First-principles data

| Crystal | Space group | Functional | Remark | Result | expt. |
|---|---|---|---|---|---|
| A15 Mo3Pt | Pm-3n, No. 223 | r2SCAN+rVV10 | - | bulk modulus 290 GPa | - |
| Cu5Ni4 | P-3m1, No. 164 | r2SCAN+rVV10 | - | formation energy from the elements 0.01 eV/atom | - |
| dehydroxylated pyrophyllite (Al2O11Si4) | - | r2SCAN+rVV10 | without LO-TO splitting | ω_max(Γ) 1136 cm⁻¹ | - |
| ferroelectric LiNbO3 | - | r2SCAN+rVV10, at 300 K with vibrations | - | vibrationally corrected r²SCAN volume at 300 K 10.63 A^3/atom | volume = 10.62 Å³/atom (293 K, diffraction) |
| As8MgO32Sr3Zr4 (11-1) surface | Cm, No. 8 | DFT-r2SCAN | perhaps lowered by a distortion | surface energy 0.88 J m-2 | - |
| Y2RhGa | Fm-3m | DFT-r2SCAN | - | crystallographic density Dx 6.79 g/cm^3; energy above the lowest-energy combination of other phases 97 meV/atom; atomisation energy per atom 4.85 eV/atom; total DOS at the Fermi energy 0.49 per eV per atom | - |
| GeIn2S | I-42d, No. 122 | HSE06+D3 | - | cell volume per atom 26.7 A^3/atom | - |
| Rh4Ru | R-3m, No. 166 | DFT-r2SCAN | - | crystallographic density Dx 12.45 g/cm^3; energy above the lowest-energy combination of other phases 18 meV/atom; atomisation energy per atom 5.60 eV/atom; total DOS at the Fermi energy 1.16 per eV per atom | - |